trigonal Ga1 In1 P1 Sb1 (P3m1), [0001], [1-100] shear strain component = +4.5% by HSE06 → theoretical smallest valence-to-conduction band gap at the same k-point 0.533 eV, strain energy Es 4.664 meV/atom, τ_shear 1.213 GPa
orthorhombic magnesium metastannate (MgSnO3) (Pnma) by r²SCAN0+SOC → theoretical smallest valence-to-conduction band gap at the same k-point 5.524 eV
LiBSe2 (I-42d), at 4.5 GPa by HSE06 → theoretical smallest valence-to-conduction band gap at the same k-point 2.508 eV
trigonal Al1 N3 Sc1 Y1 (P3m1), +2% strain along [0001], no Poisson relaxation by PBEsol → theoretical smallest valence-to-conduction band gap at the same k-point 1.446 eV
CdSe (Fm-3m) by HSE12 (remark: doubtful) → theoretical smallest valence-to-conduction band gap at the same k-point 2.302 eV; vs experiment: CdSe (hexagonal, P63mc): band gap = 1.74 eV
monoclinic yttrium vanadate (YVO4) (P2/c), constrained to the InVO4 lattice by HSE06 → theoretical smallest valence-to-conduction band gap at the same k-point 3.629 eV; vs experiment: unstrained YVO4 (I41/amd): band gap = 3.78 eV (optical absorption)
Y2ScInN4 (Pmmm) by AK13 → theoretical smallest valence-to-conduction band gap at the same k-point 1.380 eV
pyrochlore-type indium pyrosilicate by LDA → theoretical smallest valence-to-conduction band gap at the same k-point 2.585 eV